First-principles data

Task: estimate the AM05 result for hexagonal Cu3Sn in P63/mmc (remark: doubtful: it includes the strain energy of another functional's geometry).
Answer: formation energy per atom -0.02 eV/atom
In the lab, Cu3Sn (phase not stated) shows a formation enthalpy of -8 kcal/mol (298 K).

Task: estimate the SevenNet-0 (machine-learned potential) result for tetragonal Sr3In2O6 in I4/mmm.
Answer: formation energy per atom -2.21 eV/atom

Task: estimate the LDA result for trigonal CaMg2Sb2 in P-3m1 (remark: without LO-TO splitting).
Answer: highest Γ-point phonon frequency 249 cm⁻¹

Task: estimate the HSE06+D3(BJ) result for triclinic Sn2S3Se in P-1 ((100) in-plane biaxial strain of -0.8%).
Answer: volume per atom 22.6 Å³/atom

Q: What does r²SCAN give for monoclinic La4Ga3Si5 in Cm (at the lattice parameters of Sc4Ga3Si5) (remark: without LO-TO splitting)?
A: The highest Γ-point phonon frequency is 489 cm⁻¹.

Task: estimate the r²SCAN result for monoclinic Sc5Nb2O12 in C2/m ((100) in-plane biaxial strain of -1.5%).
Answer: longest Sc–neighbour distance in the first coordination sphere 2.404 Å and strain component in the direction normal to (100) 1.405 %

Q: What does GGA-PBEsol give for monoclinic Cd4S2SeTe in Cm?
A: The effective mass of electrons is 0.07 m_0.

Task: estimate the HSE result for orthorhombic BaLaAgS3 in Cmcm.
Answer: formation energy per atom -1.88 eV/atom

Q: What does PET-OMat-S+D3(BJ) (machine-learned potential) give for tetragonal ZnAl2Se4 in I-4?
A: The mean κ_lat (T = 300 K) is 7.836 W/mK, the κL perpendicular to c at 300 K is 7.568 W/mK, the c-axis lattice thermal conductivity at 300 K is 8.371 W/mK and the average κL at 300 K (isotopically pure) is 8.126 W/mK.

Task: estimate the rSCAN result for cubic Pb7Si in P-43m.
Answer: density of states N(E) averaged over approximately EF ± 0.2 eV 0.249 states/eV per atom

Q: What does HSE give for Mg2AsP7 in P1?
A: The calculated VBM–CBM gap is 0.99 eV.

Task: estimate the HSE result for rhombohedral BaTaP2 in R-3m.
Answer: formation energy per atom -0.87 eV/atom

Q: What does SOGGA give for trigonal Sr2LaRu3O9 in P-3m1?
A: The volume per atom is 12.0 Å³/atom.

Task: estimate the r²SCAN result for Ga3BP3Sb in P3m1.
Answer: lowest optical phonon frequency at Γ (imaginary shown as negative) 45.69 cm⁻¹

Q: What does MS2 give for Sc3AuGa2 in P4/mmm (remark: doubtful: it includes the strain energy of another functional's geometry)?
A: The formation energy per atom is -0.71 eV/atom.

Task: estimate the HSE result for BaInSnH in P3m1.
Answer: calculated VBM–CBM gap 0.84 eV

Task: estimate the SevenNet-0+D3(BJ) (machine-learned potential) result for rhombohedral WO2 in R3m.
Answer: volume per atom 14.0 Å³/atom
Measurements on WO2 (P21/c) find a volume of 11.09 Å³/atom (diffraction).

Task: estimate the PET-OMAD-S (machine-learned potential) result for monoclinic GaAl5P5As in Cm ((001) in-plane biaxial strain of -1%).
Answer: volume per atom 20.5 Å³/atom

Task: estimate the MS-B86bl result for hexagonal AlNiP in P63/mmc.
Answer: density of states N(E) averaged over approximately EF ± 0.2 eV 0.457 states/eV per atom

Q: What does PET-OMat-S (machine-learned potential) give for trigonal MgTlSbCl6 in P312?
A: The lowest optical phonon frequency at Γ (imaginary shown as negative) is 32.45 cm⁻¹.

Task: estimate the HSE06+D3(BJ) result for monoclinic MgPb2I6 in C2/m (+3% strain applied along the [010] axis).
Answer: volume per atom 38.4 Å³/atom

Q: What does r²SCAN+rVV10 give for monoclinic Re2MoS3Se2Te in Cm (remark: doubtful: the gap is so narrow that the bands may be inverted)?
A: The effective mass of electrons is 0.74 m_0.

Q: What does TM give for zinc blende BeTe ((111) in-plane biaxial strain of +1.5%)?
A: The volume per atom is 22.5 Å³/atom.

Task: estimate the LDA result for rhombohedral H4GeNCl3 in R3 (1 GPa).
Answer: calculated lowest direct band-gap energy E_dir 1.297 eV

Q: What does BEEF-vdW give for TiNbNi8Ga2 in P-1 (remark: doubtful: the average over energy may be far from the value at the Fermi level itself, and can even change the other way)?
A: The density of states N(E) averaged over approximately EF ± 0.4 eV is 0.733 states/eV per atom.

Task: estimate the WC result for monoclinic PbCdSn2Te4 in C2/m (remark: doubtful: it includes the strain energy of another functional's geometry).
Answer: formation energy per atom -0.28 eV/atom

Task: estimate the HSE result for orthorhombic LaMn2Ge2N in Cmmm ((001) in-plane biaxial strain of +2%).
Answer: density of states N(E) averaged over approximately EF ± 0.4 eV 0.383 states/eV per atom, maximum local spin moment 3.897 μB, strain-induced change in total energy 7.027 meV atom⁻¹ and average in-plane stress (tensile positive) 3.143 GPa

Task: estimate the GGA-PBEsol result for rhombohedral Na2Li2CaP2 in R-3m.
Answer: D_calc 2.007 g/cm³, mean NN distance 2.718 Å, unit cell dimension a 4.372 Å, unit-cell edge length c 24.27 Å and Ca-site bond length averaged over the 14 nearest neighbours 3.078 Å

Q: What does GGA-PBEsol give for cubic TaPtAl in F-43m?
A: The volume per atom is 18.1 Å³/atom.

Q: What does GFN1-xTB (tight binding) give for monoclinic SnSi2Ge in Cm?
A: The ω_max(Γ) of the simulation cell is 437.7 cm⁻¹ and the excess enthalpy over a mechanical mixture of Cm SnSi3 and Cm SnGe3 is -91.21 meV atom⁻¹.

Task: estimate the r²SCAN result for Pb2Fe2OS2F2 in I4/mmm (-2% biaxial strain in the (001) plane).
Answer: volume per atom 16.2 Å³/atom

Q: What does MS1 give for NiAs-type IrSn in P63/mmc?
A: The volume per atom is 19.1 Å³/atom.
When IrSn (P63/mmc) is measured, the volume is 19.05 Å³/atom (diffraction).